Simulation summary

formula	symmetry	system	functional	remark	result	experimental value
Al2HgSe4	I-4, #82	on the lattice of HgAl2S4	PET-MAD-S 1.6 (machine-learned potential)	-	elastic constant C44 33.86 GPa; Poisson's ratio (Hill average) 0.351; longitudinal speed of sound in a polycrystal 4.166 km/s; transverse speed of sound in a polycrystal 1.998 km/s; elastic Debye temperature 235.9 K	-
gallium antimonide-I	-	+3% uniaxial strain along [001], other dimensions held	r2SCAN+rVV10	-	theoretical band gap 0.19 eV	unstrained GaSb (sphalerite, F-43m): band gap 0.72 eV (at Γ)
Al2InN3	I-4m2, #119	-4.5% biaxial strain in the (001) plane, other dimensions held	GLLB-SC	-	theoretical smallest direct gap 3.606 eV	-
VTaSi	P3m1, #156	-	GGA-PBEsol	without LO-TO splitting	highest zone-center phonon frequency 412 cm-1	-
ScAlN2	P-4m2	-	HSE03	-	theoretical band gap 3.16 eV	-
InAlN2	P3m1	-1.6% biaxial strain in the (0001) plane	AM05	-	energy relative to the unstrained cell 6.656 meV/atom; mean in-plane stress, positive in tension -5.218 GPa	-
Al3CuPt	P3m1, #156	-	WC	-	density of states within about 0.2 eV of the Fermi level 0.201 states/eV per atom	-
Rb2PtC2	P-3m1	on the lattice of Cs2PtC2	WC	-	theoretical band gap 0.98 eV	-
NbHfC2	P4/mmm, #123	1 + 1 superlattice	GGA-PBEsol	-	resistivity times mean free path, ρλ (in the basal plane) 10.59 10⁻¹⁶ Ω m²; resistivity times mean free path, ρλ (along c) 9.081 10⁻¹⁶ Ω m²; Poisson's ratio (Hill average) 0.202; longitudinal speed of sound in a polycrystal 7.318 km/s; transverse speed of sound in a polycrystal 4.474 km/s; elastic Debye temperature 650.4 K	-
ordered K0.75Li0.25	Fm-3m, #225	-	GGA-PBEsol	doubtful	mean distance to the nearest neighbour 4.168 Å; lattice constant a 9.627 Å; mean distance from K to its 8 nearest neighbours 4.168 Å; mean distance from Li to its 8 nearest neighbours 4.168 Å	-
W2Ti	I4/mmm, #139	-	GGA-PBEsol	without LO-TO splitting	highest zone-center phonon frequency 267 cm-1	-
ordered K0.25Li0.75I	Pm-3m, #221	-	GGA-PBE	-	volume 33.3 Å³/atom	-
ZrPtGe	F-43m	-1% biaxial strain in the (111) plane	SCAN	-	theoretical smallest direct gap 2.084 eV	-
MoHfN	P3m1, #156	-	r²SCAN	-	density of states within about 0.2 eV of the Fermi level 0.311 states/eV per atom; mean Fermi velocity 5.802 10⁵ m/s; shear modulus (Hill average) 127.4 GPa; Young's modulus (Hill average) 324.2 GPa; elastic constant C11 433.4 GPa; elastic constant C12 110.5 GPa	-
YPtSb	F-43m	at 1 GPa	GGA-PBEsol	-	volume 23.0 Å³/atom	YPtSb (F-43m) at ambient pressure: volume 23.05 Å³/atom (diffraction)
2H-tin disulfide	-	-	GW (G0W0 from PBE)	-	theoretical band gap 1.98 eV	band gap 2.22 eV (CdI2 type, single crystal, 300 K, indirect, allowed transitions, optical absorption)